In2Ga2AsP2Sb in P2, No. 3, +2% biaxial (100) strain at constant perpendicular cell length by r2SCAN (remark: doubtful: the gap is so narrow that the bands may be crossed or inverted) -> theoretical bandgap energy 0.1 eV
KAlH2 in Cmcm, No. 63 by evGW0@r2SCAN -> theoretical bandgap energy 2.5 eV
BaTe in Pm-3m, -1% biaxial strain in the (001) plane by HSE06 -> theoretical bandgap energy 1.4 eV
Lu8Si5C in I-4, No. 82 by optB88-vdW -> theoretical bandgap energy 0.0 eV
SnGe2Si5 in Pmm2, No. 25 by r2SCAN0+SOC -> theoretical bandgap energy 1.5 eV
YScIn2N4 in R-3m, No. 166 by DD-RSH-CAM -> theoretical bandgap energy 2.9 eV
GeP in R3m, No. 160, in the unit cell of SiP by r2SCAN+rVV10 (remark: doubtful: so small a gap may close between the k-points) -> theoretical bandgap energy 0.0 eV; vs experimental value: unstrained GeP (C2/m): band gap 0.9 eV
BeCdO2 in I-42d, at 3 GPa by LDA -> theoretical bandgap energy 1.4 eV
NiCo3Si4 in R3, No. 146 by LDA -> theoretical bandgap energy 0.0 eV
Ca3Cu2Zn2P4 in P-3m1, No. 164, uniaxial strain ∥ [0001]: -3% by TASK -> theoretical bandgap energy 0.7 eV
SnGe13 in I-4m2, No. 119 by rSCAN (remark: doubtful: the gap is so narrow that the bands may be crossed or inverted) -> theoretical bandgap energy 0.1 eV
Na2Mg2Si2O7 in P-31m, No. 162 by HSE06 -> theoretical bandgap energy 5.8 eV
K2CaMgF6 in Fm-3m, No. 225, in the unit cell of Rb2CaMgF6 by PBE0-1/3 -> theoretical bandgap energy 10.5 eV
SrCaAl in P4/nmm, No. 129, in the unit cell of SrCaZn by HSEsol -> theoretical bandgap energy 0.0 eV
Ba4Mg2PdAuSn4 in Imm2, No. 44 by HSE06 -> theoretical bandgap energy 0.0 eV
Sr6Ca2N4Se in R3m, -0.8% biaxial strain in the (0001) plane by r2SCANh -> theoretical bandgap energy 0.8 eV
SiSn3O8 in C2/m, No. 12 by HSEsol -> theoretical bandgap energy 3.1 eV
CoAuIn3 in P3m1, No. 156 by HSE06 -> theoretical bandgap energy 0.0 eV
2H-AuAlO2 in P63/mmc by r2SCANh -> theoretical bandgap energy 1.7 eV
PbCd2ZnSe4 in Pm, -1.2% biaxial strain in the (001) plane by DD-RSH-CAM -> theoretical bandgap energy 1.7 eV
AgSn2 in Fm-3m by HSEsol -> theoretical bandgap energy 0.0 eV
V6GaSb in Pm-3, No. 200, in the unit cell of V6SnSb by optB86b-vdW -> theoretical bandgap energy 0.0 eV
Ag2CdGeSe4 in I-4, No. 82 by r2SCAN -> theoretical bandgap energy 0.6 eV
CdHgZn2S4 in R3m, No. 160, uniaxial strain ∥ [11-20]: -4.5% by PBEsol -> theoretical bandgap energy 0.4 eV
Ba2Sr2P2O in I4/mmm, No. 139 by PBE0 -> theoretical bandgap energy 1.9 eV
TiW2NbC4 in Pmm2, No. 25 by HISS -> theoretical bandgap energy 0.0 eV
BaMgPd2Cd2 in P-3m1, No. 164, in the unit cell of BaMgPd2Zn2 by r2SCAN -> theoretical bandgap energy 0.0 eV
wurtzite ZnTe, under +3.6% shear between [1-100] and [11-20] by HSE06 -> theoretical bandgap energy 2.2 eV; vs experimental value: ZnTe (P63mc): band gap 2.3 eV (nanostructure, micro-photoluminescence of single nanowires at room temperature)
TiNb5 in Cmmm, No. 65, pressure: 2.5 GPa by HSE06 -> theoretical bandgap energy 0.0 eV
BaNiCu2 in R-3m by HSE06 -> theoretical bandgap energy 0.0 eV
PdTe in R3m by PBEsol -> theoretical bandgap energy 0.0 eV; vs experimental value: PdTe (NiAs type, P63/mmc): band gap 0 eV (a metal, no gap)
Na2Ni3 in C2/m, No. 12 by HISS -> theoretical bandgap energy 0.0 eV